AlWCP (P3m1)
functional: PET-OMAD-S (machine-learned potential)
compression modulus: 153 GPa

PbHgS2 (#166), pressure: 2 GPa
functional: PET-OMAD-S (machine-learned potential)
average volume per atom: 22.1 Å3/atom

Sr2NiWO6 (I4/m), at 10 GPa
functional: DFT-PBE
average volume per atom: 11.8 Å3/atom
experiment: Sr2NiWO6 (I4/m) at ambient pressure: volume = 12.22 Å³/atom (diffraction)

ordered In0.75Ga0.25Se0.75S0.25 (#156)
functional: PET-OMat-S+D3(BJ) (machine-learned potential)
formation energy from the elements: -0.52 eV per atom

hcp magnesium, under biaxial strain of +2% in the (0001) plane
functional: PET-OMAD-S (machine-learned potential)
average volume per atom: 23.1 Å3/atom
experiment: unstrained Mg (P63/mmc): volume = 23.24 Å³/atom (diffraction)

As2SeTe2 (#12)
functional: PBE+D4
average volume per atom: 26.0 Å3/atom

TaW3S7Se (#156), sheared by +3% between the [1-100] and [0001] axes
functional: optB88-vdW
calculated band gap: 0.00 eV

ordered ZnSe0.5Te0.5 (#156)
functional: Stillinger-Weber (force field)
remark: without LO-TO splitting
highest phonon wavenumber at q = 0 (without LO–TO splitting): 314 cm-1